Computed values

formula	symmetry	system	method	remark	result	experiment
Ti-Rh-Pt compound Ti3RhPt2	#123	-	DFT (LDA)	-	N(E) within ~0.2 eV of EF 1.085 states/eV per atom	-
Zr2Ti2Pd3PtSi4	#42	-	DFT-HSE06	-	volume per atom 17.6 Å3/atom	-
Ga4AlAs2Bi3	#44	-	DFT-PBEsol	metallic, and in good metals electrons carry most of the heat; the lattice part leaves out scattering by electrons, so may be too high	lowest ω_opt(Γ) (< 0 if imaginary) 31.86 1/cm; average κL at 300 K 6.976 W/mK; lattice thermal conductivity (κxx + κyy + κzz)/3 at 300 K with one isotope per element 7.007 W/mK	-
ordered Mg0.5Hg0.5S	#166	-	DD-RSH-CAM	-	calculated minimum direct energy gap 3.448 eV	-
potassium magnesium bismuth bromide KMgBiBr6	#149	-	DFT-r2SCAN	without LO-TO splitting	highest Γ-point phonon frequency 232 1/cm	-
BaPbTe2	R-3m	-	DFT-PBEsol	-	K0 38 GPa	-
Rh-Cu-Al compound RhCu2Al2	#8	cell parameters taken from AgCu2Al2	DFT-HSE06	-	N(E) within ~0.2 eV of EF 0.259 states/eV per atom	-
Au3PS4	#215	-	r2SCAN-L	-	volume per atom 21.6 Å3/atom	-
ordered ZnSe0.5Te0.5	#26	-	Stillinger-Weber (force field)	-	K0 74 GPa	-
Cu-Ga compound Cu5Ga	#65	(001) biaxial strain, ε = +1%	DFT-HSE06	-	lowest ω_opt(Γ) (< 0 if imaginary) 123.3 1/cm	-
Cs2SCl4IBr	#107	-	DFT-PBEsol	-	formation energy -1.08 eV/atom	-
HfSn2GeO8	Cmm2	-	DFT-HSE06	-	calculated energy gap 3.68 eV	-
Pt-Ag-Ti-Cu compound Pt4AgTi4Cu	#25	-	MS-PBEl	doubtful: it includes the strain energy of another functional's geometry	formation energy referenced to the Pmmm phases of Pt4AgCu5 and Pt4AgTi5 -42.96 meV per atom	-
yttrium aluminum vanadium oxide YAlV2O8	#82	-	TASK	doubtful	average electron effective mass 5.07 m0	-
LaRu2Ga3	P6/mmm	-	DFT-HSE06	-	lowest ω_opt(Γ) (< 0 if imaginary) 91.40 1/cm	-
ordered Ba0.5Ca0.5Se	#194	-	DFT (LDA)	-	lowest ω_opt(Γ) (< 0 if imaginary) 57.24 1/cm	-
CaF2-type NiSi2	-	(111) biaxial strain, ε = +3.6%	MACE-MPA-0 (machine-learned potential)	-	E_strained − E_unstrained 23.21 meV per atom; average in-plane normal stress (+ tensile, − compressive) 7.413 GPa	-
manganese platinum boride Mn2PtB2	#65	-	mBEEF	-	formation energy -0.42 eV/atom	-
Nb-Hf compound Nb5Hf	#12	-0.5% uniaxial deformation along [100]	HSE12s+SOC	-	volume per atom 18.6 Å3/atom	-
strontium rhodium boride SrRh2B2	#70	-	DFT-PBEsol	-	bulk resistivity at room temperature 35.2 uOhm cm	-
Zn4SSeTe2	#160	-	DFT-PBEsol	-	lowest ω_opt(Γ) (< 0 if imaginary) 35.35 1/cm	-
titanium niobium silicide TiNb3Si8	#8	-	MACE-MPA-0 (machine-learned potential)	-	shear sound speed (polycrystalline) 3.842 km s⁻¹; elastic-constant Debye temperature TD 520.9 K	-
RbPSe3	Immm	-	DFT-r2SCAN	doubtful	average electron effective mass 0.57 m0	-
rubidium thallium gold iodide RbTlAu2I4	#23	-	TASK	doubtful	directionally averaged hole effective mass (harmonic mean) 1.674 m0	-
Mg3Zn2O5	Immm	-	DFT-r2SCAN	-	average κL at 300 K 13.62 W/mK; lattice thermal conductivity (κxx + κyy + κzz)/3 at 300 K with one isotope per element 13.89 W/mK	-
lithium silver indium chloride LiAg3In2Cl6	#5	-	DFT-r2SCAN	-	directionally averaged hole effective mass (harmonic mean) 1.232 m0; maximum zone-centre phonon frequency ω_max of the modelled cell 305.5 1/cm	-
CuAsSe	#164	-	optPBE-vdW	-	volume per atom 22.7 Å3/atom	CuAsSe (Pbcn): volume = 21.29 Å³/atom (diffraction)
NbSbP2O10	#99	(001) biaxial strain, ε = +1.6%	DFT-PBEsol	without LO-TO splitting	highest Γ-point phonon frequency 1103 1/cm	-
TaMo3	Cmcm	-	DFT-r2SCAN	-	calculated density 12.06 g/cc; average nearest-neighbor distance 2.749 Å; a 6.371 Å; lattice parameter b 9.000 Å; lattice constant c 4.502 Å; mean distance between the molybdenum site and the 8 closest atoms 2.755 Å	-
Ba4H4At3Br	#107	-	r2SCAN+SOC	-	formation energy -1.35 eV/atom	-
zirconium oxide Zr3O	#182	-	DFT-r2SCAN	-	N(E) within ~0.2 eV of EF 0.634 states/eV per atom	-
In2Se	P-3m1	-1.5% biaxial strain in the (11-20) plane	MACE-MPA-0 (machine-learned potential)	-	E_strained − E_unstrained 2.187 meV per atom; average in-plane normal stress (+ tensile, − compressive) -0.836 GPa	-